{"formula": "WNbS4", "sg": "No. 187", "case": "neutral tungsten on the niobium site (WNb), 24-atom cell, from the pure elements", "xc": "LDA", "remark": "doubtful: it includes the strain energy of another functional's geometry", "formation energy [eV]": 0.67}
{"formula": "CaBGeP", "case": "(100) thin film, about 8 Å thick (on the ordered crystal's own axes), with Pb for the outermost Ge", "xc": "PBEsol", "mean distance to the nearest neighbour [Å]": 2.214, "height between the outermost atoms [Å]": 6.742, "distance from a replaced site to the nearest atom of the rest of the film [Å]": 2.563}
{"formula": "LiNa2", "sg": "No. 63", "xc": "LDA", "density of states within about 0.4 eV of the Fermi level [states/eV per atom]": 0.460, "Drude plasma energy (mean over directions) [eV]": 5.827, "resistivity times mean free path, ρλ (mean over directions) [10⁻¹⁶ Ω m²]": 13.51}
{"formula": "PtIrSi2", "sg": "No. 26", "case": "(010) facet, 6.1 Å film", "xc": "PET-OMAD-S (machine-learned potential)", "surface energy [J/m2]": 2.09}
{"formula": "NbOI2", "sg": "C2", "case": "sheet, 2 layers", "xc": "HSE06@PBE", "ionization potential [eV]": 5.49}
{"formula": "B2 ruthenium monosilicide", "case": "(110) facet, 4.1 Å film", "xc": "PBEsol", "mean distance to the nearest neighbour [Å]": 2.456, "distance between the film's outermost nuclei [Å]": 1.998, "shortest distance between two atoms [Å]": 2.456}
{"formula": "Hf2CN", "sg": "No. 123", "xc": "optB86b-vdW", "volume [Å³/atom]": 12.0}
{"formula": "MgSb2", "sg": "No. 11", "case": "(010) facet, 4.0 Å film", "xc": "PBEsol", "density of states within about 0.2 eV of the Fermi level [states/eV per atom]": 0.452}
{"formula": "YAl2N3", "sg": "P21/m", "case": "(100) surface, 16.7 Å film", "xc": "r2SCAN+SOC", "remark": "doubtful: it includes the strain energy of another functional's geometry", "surface energy [J/m2]": 3.14}
{"formula": "ZnMg3O4", "sg": "No. 123", "case": "(110) facet, 4.2 Å film", "xc": "PBE", "remark": "doubtful: it includes the strain energy of another functional's geometry", "surface energy [J/m2]": 0.90}
{"formula": "boron antimonide", "case": "germanium at the boron position (GeB) in a sheet, 1 in 16", "xc": "RPBE", "calculated widest gap near the Fermi level [eV]": 0.485, "calculated gap between filled and empty levels [eV]": 0.045}
{"formula": "SC16 GaAs", "sg": "Pa-3", "case": "(110) surface, 9.7 Å film", "observed": "GaAs (phase not stated): band gap 1.5 eV (single crystal, (110) face, n-type, tunneling gap at clean surface region, scanning tunneling spectroscopy)", "xc": "LDA", "calculated band gap [eV]": 0.34}
{"formula": "SnGe4Te5", "sg": "Cm", "xc": "PBE0@PBE", "calculated widest gap near the Fermi level [eV]": 0.955, "calculated gap between filled and empty levels [eV]": 0.955}
{"formula": "AuPtTi2", "sg": "No. 123", "case": "(110) facet, 4.0 Å film", "xc": "EAM (force field)", "surface energy [J/m2]": 1.50}
{"formula": "SnInAu2", "sg": "No. 31", "case": "(100) facet, 6.1 Å film", "xc": "r2SCAN", "remark": "doubtful: it includes the strain energy of another functional's geometry", "surface energy [J/m2]": 0.68}
{"formula": "Cu3TaSeS3", "sg": "R3m", "xc": "PBEsol", "formation energy [eV/atom]": -0.60}
{"formula": "lutetium monosulfide", "sg": "No. 194", "case": "(10-10) facet, 9.4 Å film", "xc": "PBEsol", "density of states at the Fermi level [states/eV per atom]": 0.627}
{"formula": "chromium", "sg": "No. 229", "case": "neutral interstitial hydrogen atom (H_i), 32-atom cell", "xc": "PBEsol", "density of states within about 0.4 eV of the Fermi level [states/eV per atom]": 0.797}
{"formula": "NbSbO5", "sg": "No. 9", "case": "neutral oxygen vacancy defect (VO) (next to 2 Sb), 28-atom cell, from the pure elements", "xc": "optB88-vdW", "remark": "doubtful: it includes the strain energy of another functional's geometry", "formation energy [eV]": 2.35}
{"formula": "zinc blende SiGe", "sg": "No. 216", "case": "(110) facet, 7.8 Å film, hydrogen-capped", "xc": "HSE06@PBE", "calculated smallest direct gap [eV]": 1.852}
{"formula": "ZnMgSe2", "sg": "No. 160", "case": "(11-20) facet, 12.2 Å film", "xc": "PBEsol", "calculated band gap [eV]": 2.08}
{"formula": "Ni2MnScP2", "sg": "No. 26", "case": "(010) facet, 6.9 Å film", "xc": "r2SCAN", "density of states within about 0.2 eV of the Fermi level [states/eV per atom]": 0.578, "spin polarisation near the Fermi level [%]": -7.49, "largest spin moment on one atom [μB]": 3.439}
{"formula": "Sn2SSe", "sg": "No. 166", "case": "(11-20) facet, 8.4 Å film", "xc": "PBE", "calculated smallest direct gap [eV]": 1.032}
{"formula": "LuYO3", "sg": "No. 164", "case": "(11-20) facet, 3.6 Å film", "xc": "PBE", "mean distance to the nearest neighbour [Å]": 2.094, "distance between the film's outermost nuclei [Å]": 2.064, "shortest distance between two atoms [Å]": 2.048}
{"formula": "BN", "sg": "Fmm2", "case": "sheet, 4 layers", "xc": "optB88-vdW", "ionization potential [eV]": 5.94}
{"formula": "InAlSc4N6", "sg": "No. 12", "xc": "optB86b-vdW", "calculated widest gap near the Fermi level [eV]": 0.923, "calculated gap between filled and empty levels [eV]": 0.923}
{"formula": "PbF2", "sg": "Immm", "case": "under +1.6% of biaxial strain in the (110) plane", "xc": "PBEsol", "lattice constant a [Å]": 4.091, "lattice constant b [Å]": 4.234, "lattice constant c [Å]": 5.987}
{"formula": "GaIn2P3", "sg": "No. 119", "xc": "HSE06@PBE", "calculated smallest direct gap [eV]": 1.575}
{"formula": "reidite (ZrSiO4)", "sg": "I41/a", "observed": "ZrSiO4 (I41/amd): band gap 7.1 eV (estimate from synchrotron-excited luminescence spectra)", "xc": "RPBE", "calculated band gap [eV]": 4.00}
{"formula": "indium(III) sulfide", "sg": "No. 167", "case": "(0001) facet, 11.9 Å film", "xc": "r2SCAN", "electron affinity [eV]": 5.86}
{"formula": "TiHfGeSi3", "sg": "No. 5", "xc": "SevenNet-l3i5 (machine-learned potential)", "shear modulus (Hill average) [GPa]": 68.87, "Young's modulus (Hill average) [GPa]": 174.6}
{"formula": "Al2NiTa", "sg": "No. 119", "xc": "PET-OMat-S (machine-learned potential)", "volume [Å³/atom]": 14.7}